How well do first-principles methods describe epsilon carbide (Fe3C)?

Lattice constant a. Experiment gives 4.77 Å (ε). Calculations give 4.581 Å with PBEsol and 4.665 Å with r2SCAN.

Lattice constant c. Measurements give 4.35 Å (ε) and 4.354 Å. Calculations give 4.32 Å with r2SCAN and 4.256 Å with PBEsol.